When Co7Ga [Fm-3m] is calculated with PBEsol, the average DOS within approximately ±0.4 eV of the Fermi level is 1.398 states/eV per atom, the spin polarization around the Fermi energy is -54.60 % and the maximum local spin moment is 1.507 μB.
When tin substituting for aluminum (Sn_Al) (next to 6 Al, 3 Mo and 3 Nb) in Al2C2Mo3Nb [P3m1] (1 in 8) is calculated with r2SCAN-L, the average DOS within approximately ±0.4 eV of the Fermi level is 0.580 states/eV per atom.
When a neutral Cu vacancy (12-fold site) in Cu2Ge [P4/nmm] (24-atom cell) is calculated with r2SCAN+D3(BJ)-ATM, the average DOS within approximately ±0.4 eV of the Fermi level is 0.325 states/eV per atom.
We ran PBEsol on MnSb2 [Pa-3] and found that its average DOS within approximately ±0.4 eV of the Fermi level is 0.579 states/eV per atom, its spin polarization around the Fermi energy is -41.38 % and its maximum local spin moment is 3.166 μB. When MnSb2 (Pnnm) is measured, the ordered moment is 2.7 μB (for Mn, 4 K, powder neutron diffraction).
When ordered In0.5Ga0.5 [Cmmm] is calculated with HISS, the average DOS within approximately ±0.4 eV of the Fermi level is 0.374 states/eV per atom.
When zinc substituting for gold (Zn_Au) (next to 10 Mg) in Au3Mg5 [I4/mcm] (5.56% Zn) is calculated with PBEsol, the average DOS within approximately ±0.4 eV of the Fermi level is 0.265 states/eV per atom.
When Na substituting for Co in Co2B [I4/mcm] (1 in 16) is calculated with HSE12s (remark: doubtful: the cell isn't fully relaxed), the average DOS within approximately ±0.4 eV of the Fermi level is 0.172 states/eV per atom, the spin polarization around the Fermi energy is 9.07 %, the M_tot per cell is 30.01 μB and the maximum local spin moment is 2.619 μB.
When FeSi2 [P4/mmm] is calculated with PBEsol, the average DOS within approximately ±0.4 eV of the Fermi level is 0.414 states/eV per atom.
When a neutral vanadium vacancy defect (Va_V) (site 5 of 6) in ordered V7W0.5Mo0.5 [Cmmm] (32-atom cell) is calculated with r²SCAN, the average DOS within approximately ±0.4 eV of the Fermi level is 1.388 states/eV per atom.
We ran BEEF-vdW on barium substituting for rubidium (Ba_Rb) in F6MgNaRb2 [I4/mmm] (1 in 6) and found that its average DOS within approximately ±0.4 eV of the Fermi level is 1.364 states/eV per atom.
When La6Sn2Te3S [P-1] is calculated with LDA, the average DOS within approximately ±0.4 eV of the Fermi level is 0.406 states/eV per atom.
When Ba3O6Ti2 [I4/mmm] is calculated with r²SCAN, the average DOS within approximately ±0.4 eV of the Fermi level is 0.387 states/eV per atom.
When Si substituting for Ga (site 2 of 3) in Ba2Au3Ga4Ge [C222] (1 in 12) is calculated with r2SCAN+SOC, the average DOS within approximately ±0.4 eV of the Fermi level is 0.443 states/eV per atom.
We ran r²SCAN on antimony substituting for silicon (Sb_Si) (next to 4 Hf and 4 Si) in HfSi2 [C2/c] (1 in 20) and found that its average DOS within approximately ±0.4 eV of the Fermi level is 0.285 states/eV per atom.
When Ca5Ge3O [Fmmm] is calculated with LDA, the average DOS within approximately ±0.4 eV of the Fermi level is 0.543 states/eV per atom.
We ran r2SCAN+rVV10 on cobalt substituting for rhodium (Co_Rh) in IrMg4RhSn2 [P-6m2] (1 in 4) and found that its average DOS within approximately ±0.4 eV of the Fermi level is 0.401 states/eV per atom.